Mn3OF5 (C2/m); PBE+U; computed E_CBM − E_VBM over the mesh k-points only (may exceed the true E_g, taken as 0 if below 0.1 eV): 0.98 eV
Mn2Co4InAl (#166); MACE-MPA-0 (machine-learned potential); cell volume per atom: 12.6 Å3/atom
L12 Ni3Fe (#221); DFT (LDA) (remark: doubtful); ⟨v_F⟩: 2.956 10⁵ m/s
InBN2 (#155); DFT (LDA); cell volume per atom: 12.2 Å3/atom
AuCu3Sn4 (#187), [1-100]–[0001] shear strain: +3.6%; DFT-PBE; density of states within about 0.4 eV of the Fermi energy: 0.337 states/eV per atom
B2 PtAl (Pm-3m); DFT-PBE; theoretical density: 12.46 g/cm^3; average nearest-neighbor distance: 2.679 Å; a-axis length: 3.093 Å; Pt-site bond length averaged over the 8 nearest neighbours: 2.679 Å [observed: PtAl (P213): density 12.8 g/cm³ (X-ray)]
Na3Li3As2 (#156); DFT-PBE; m_h* (harmonic average over directions): 0.294 m_e; Hill shear modulus: 8.03 GPa; Hill Young's modulus E_H: 21.90 GPa; elastic constant C11: 41.22 GPa; elastic constant C12: 32.67 GPa
In2CoF4 (#139); DFT (r2SCAN); net spin moment: 0.43 μ_B/atom
SnSi2C3 (#8), biaxially strained by -1.5% in the (001) plane; DFT (r2SCAN); m_h* (harmonic average over directions): 0.451 m_e
W3MoGeSi7 (#38), biaxially strained by -3% in the (010) plane; PET-OMat-S (machine-learned potential); cell volume per atom: 13.3 Å3/atom
HfSe2, sheet; DFT-PBEsol; EA: 5.02 eV
hcp Co (P63/mmc); DFT (LDA); density of states within about 0.2 eV of the Fermi energy: 1.039 states/eV per atom; ⟨v_F⟩: 3.177 10⁵ m/s; DOS spin polarization near E_F: -23.62 %; max. atomic spin moment m_s: 1.443 μB [observed: ordered moment 1.71 μB (powder, for Co)]
orthorhombic barium titanium oxide, under uniaxial strain of -1.5% in the [010] direction; DFT-PBEsol; frequency of the lowest Γ-point optical mode (negative values denote imaginary frequencies): -138.8 cm^-1; relative permittivity ε_r (electronic contribution, averaged over directions): 6.170; polarization-averaged long-wavelength refractive index: 2.484 [observed: unstrained BaTiO3 (P4mm): electronic permittivity 5.4; unstrained BaTiO3 (orthorhombic, Amm2): refractive index 2.395 (at 589 nm, least principal value)]
Ti4B3C (#6); PET-OMAD-S (machine-learned potential) (remark: without LO-TO splitting); highest phonon wavenumber at q = 0 (without LO–TO splitting): 791 cm^-1
stannite CuZn2GaS4, under uniaxial strain of +2% in the [001] direction; DFT (r2SCAN); static dielectric constant κ: 9.1
TiWMoAl (#216); EAM (force field); bulk modulus B: 161 GPa
Pt4Se3S3Te2, isolated sheet; DFT (r2SCAN) (remark: doubtful); ionization potential (IP): 5.03 eV
MgSnS2, isolated sheet, uniaxial strain ε_xx = +4%, x ∥ shortest lattice vector; DFT (r2SCAN) (remark: doubtful); EA: 4.60 eV
PbSrTi2O6 (#123), at a pressure of 10 GPa; DFT (r2SCAN); cell volume per atom: 11.6 Å3/atom
Al2Cu (#164), biaxially strained by +1.2% in the (0001) plane; CHGNet 0.3.0 (machine-learned potential); cell volume per atom: 15.0 Å3/atom [observed: unstrained Al2Cu (I4/mcm): volume 14.96 Å³/atom (diffraction)]
Lu2FeAl3 (R-3m); DFT-PBE; net spin moment: 0.32 μ_B/atom
KRbSn2O3 (#166), biaxially strained by +1.6% in the (0001) plane; DFT (LDA); total energy per atom referenced to zero strain: 3.246 meV/atom; average in-plane stress (σ_xx + σ_yy)/2 (tensile > 0): 1.721 GPa
Ga4O4TeSe (Cmmm); DFT-PBEsol; E_f: -0.97 eV atom⁻¹
YScGaN3 (#44); DFT-PBEsol; a-axis length: 3.196 Å; cell length b: 4.663 Å; cell parameter along the c axis: 9.493 Å; theoretical density: 5.766 g/cm^3; average nearest-neighbor distance: 2.193 Å
Y2CdSe4 (#156), P3m1 ordering, 75% unlike pairs; DFT-PBEsol; relative energy vs. P-6m2 ordering: 39.64 meV/atom
Ca3ScCrO6 (#167); PBE+U; cell volume per atom: 12.4 Å3/atom
FeCl2 (C2/m); rev-vdW-DF2 (remark: not the ground state); theoretical density: 3.394 g/cm^3; average nearest-neighbor distance: 2.450 Å; a-axis length: 6.221 Å; cell length b: 3.448 Å; cell parameter along the c axis: 6.168 Å; angle between the a and c axes of the conventional cell: 110.4 deg [observed: FeCl2 (CdCl2 type, R-3m): density 3.16 g/cm³ (artificial material)]
cubic AlV2O4, initial structure: Imma; DFT (r2SCAN) (remark: not the ground state; doubtful: the cell's symmetry or starting geometry may have kept it from a lower structure); smallest separation between any vanadium atom and another atom: 2.077 Å
titanium(IV) bromide (TiBr4) (#15), biaxially strained by +2.4% in the (001) plane; hybrid DFT (HSE06); computed E_g: 2.79 eV
FeC2N2S2 (#2), biaxially strained by +0.8% in the (001) plane; optB88-vdW; net spin moment: 0.00 μ_B/atom
ZrGeSi (#22); DFT-PBE; cell volume per atom: 17.6 Å3/atom
Y2TeSe (#166); optB88-vdW; E_f: -1.64 eV atom⁻¹